In$_{2}$B$_{4}$PSb$_{5}$ (P3m1), under biaxial strain of +1.5% in the (0001) plane, other dimensions fixed | rev-vdW-DF2 | average DOS within approximately ±0.4 eV of the Fermi level 0.352 states/eV per atom | ⟨σ$_{∥}$⟩ (tension positive) 2.395 GPa
Ir$_{3}$AgCu$_{2}$ (P3m1), biaxially strained by +0.5% in the (10-10) plane | r2SCAN-L | average DOS within approximately ±0.2 eV of the Fermi level 0.841 states/eV per atom
ZnSnO$_{3}$ (R-3c) | r²SCAN | reciprocal of the direction-averaged inverse hole effective mass 2.155 m₀
SnCl$_{3}$Br (Pmn2$_{1}$), under 2 GPa pressure | r²SCAN | reciprocal of the direction-averaged inverse hole effective mass 1.660 m₀
B7N2P5 (I-4m2) | r²SCAN | reciprocal of the direction-averaged inverse hole effective mass 0.306 m₀ | median of the optical transition energies 6.991 eV
Rb2KNaCu2As2 (Pm) | HSE06 | mean atomic volume 28.8 Å3/atom
BaNb$_{2}$O$_{6}$ (Pmma), biaxially strained by +1.6% in the (010) plane | LDA | computed bandgap 1.82 eV; vs experimental value: unstrained BaNb2O6 (C2221): band gap 3.84 eV (powder, diffuse reflectance)
Au$_{7}$Zn$_{2}$ (P-31m) | PBEsol | heat of formation -0.09 eV atom⁻¹
Cs$_{2}$NbBr$_{4}$I$_{2}$ (I4/mmm) | WC (remark: doubtful: it includes the strain energy of another functional's geometry) | heat of formation -1.38 eV atom⁻¹
C$_{7}$H$_{5}$IO$_{2}$ (P2$_{1}$), under 4.5 GPa pressure | rVV10 | mean atomic volume 9.8 Å3/atom; vs experimental value: C7H5IO2 (P21) at ambient pressure: volume 11.98 Å³/atom (153 K, diffraction)
BiNS$_{2}$F$_{6}$ (Cmmm) | HLE17 | computed E$_{g}$ (direct) 2.293 eV
In$_{2}$ScAl$_{2}$N$_{5}$ (I-4m2) | r²SCAN | theoretical density 5.028 g/cm³ | avg. NN distance r$_{NN}$ 2.010 Å | a-axis length 3.334 Å | lattice parameter c 23.68 Å | ⟨d⟩ from the Sc site to its 4 NNs 2.091 Å